Computed values

LaGaPBi [C222₁, #20] by r2SCAN meta-GGA → computed electronic band gap 0.00 eV
Hg₂SeTe [C2, #5] by r2SCAN meta-GGA → computed electronic band gap 0.00 eV
TaLaBa₂O₆ [R3̄, #148], +1.5% uniaxial strain along [1-100], other dimensions held by HSE06 hybrid DFT (remark: doubtful: the cells may differ in a second way, such as a distortion that only some of them made, so their differences needn't come from the stated change) → computed electronic band gap 5.06 eV
Ag₂LaO₄ [I4₁/a, #88], +1.5% biaxial strain in the (001) plane by vdW-DF2 → computed electronic band gap 0.00 eV
TiPtGeSi [P4mm, #99] by TM → computed electronic band gap 0.00 eV
Ba2Ni3O8 [C2/m] by DFT (PBEsol) → computed electronic band gap 0.29 eV
Zn₃MgSe₄ [P4̄3m, #215] by DD-r2SCANH → computed electronic band gap 3.06 eV
Mg₈SeTe₇ [Pmm2, #25] by HSE06 hybrid DFT → computed electronic band gap 3.05 eV
SnSi₂O₆ [C222, #21] by HSE06@PBE → computed electronic band gap 5.21 eV
InAlCr₂Se₆ [Cm, #8], no spin by HSE06 hybrid DFT → computed electronic band gap 0.00 eV
wadsleyite (dimagnesium silicate) [Imma, #74], at 20 GPa by HSE06 hybrid DFT → computed electronic band gap 7.34 eV; vs observed: Mg2SiO4 (forsterite, Pnma) at ambient pressure: band gap = 7.8 eV
GaIn₄N₅ [I4̄, #82] by r2SCAN meta-GGA → computed electronic band gap 0.20 eV; vs observed: Ga0.2In0.8N (alloy, P63mc): band gap = 0.98 eV (film, 10 K, photoluminescence)
C₁₄N₂H₆SeO [P1, #1] by DD-RSH-CAM → computed electronic band gap 2.94 eV
LuSr₂SbO₆ [C2/m, #12] by HSE06 hybrid DFT → computed electronic band gap 5.45 eV
RhPbRbF₆ [F4̄3m, #216] by HSEsol → computed electronic band gap 3.89 eV
HgMn₄O₅ [I4/m, #87], spins ferromagnetic by HSE06 hybrid DFT → computed electronic band gap 0.00 eV
InAl3BN5 [Cm] by SCAN → computed electronic band gap 2.67 eV
Zn₈S₅Se₂Te [P3m1, #156] by WC → computed electronic band gap 0.23 eV
Sn₅S₂SeTe₂ [R3̄m, #166], on the lattice of Ge5S2SeTe2 by DFT (PBEsol) → computed electronic band gap 0.00 eV
tungsten(VI) sulfide [Pm3̄m, #221], +1% uniaxial strain along [111], other dimensions held by HSE06 hybrid DFT → computed electronic band gap 0.00 eV
V2Sn3Se10 [P-3m1], at 2 GPa by r2SCAN meta-GGA → computed electronic band gap 0.00 eV
Cu₂CaSrAs₂ [P3̄m1, #164] by HSE06 hybrid DFT → computed electronic band gap 0.53 eV
AlHfGe [Cmcm, #63], +1.5% biaxial strain in the (001) plane by LAK → computed electronic band gap 0.00 eV
BaLa2SnO6 [R-3] by evGW0@r2SCAN → computed electronic band gap 5.42 eV
Ag2SbGaTe4 [Ama2] by HSE06 hybrid DFT → computed electronic band gap 0.19 eV
Zr3Nb3Ir2 [Pmm2] by r2SCAN+rVV10+SOC → computed electronic band gap 0.00 eV
anatase titanium(IV) oxide by DD-RSH-CAM → computed electronic band gap 4.60 eV; vs observed: band gap = 3.2 eV (anatase, bulk)
WNi4 [I4/m], -3% biaxial strain in the (110) plane by OFR2 → computed electronic band gap 0.00 eV
orthorhombic potassium metaaluminate, +0.8% biaxial strain in the (001) plane by HSE06 hybrid DFT → computed electronic band gap 5.79 eV
kesterite ZnAg₂SiS₄ by mTASK → computed electronic band gap 3.35 eV; vs observed: ZnAg2SiS4 (monoclinic, Pc): band gap = 3.28 eV (direct)
Au₃Co [I4/mmm, #139] by DFT-LDA (remark: not the ground state) → computed electronic band gap 0.00 eV
Al₂B₃N₃P₂ [R3m, #160] by DFT-LDA → computed electronic band gap 0.00 eV